According to the Hubbard-I limit (on PBEsol, with multiplets scaled to measurement), Sm (Fm3̄m) has a position of the empty 4f level relative to EF of 0.67 eV and a Hubbard-I lanthanide valency of 3.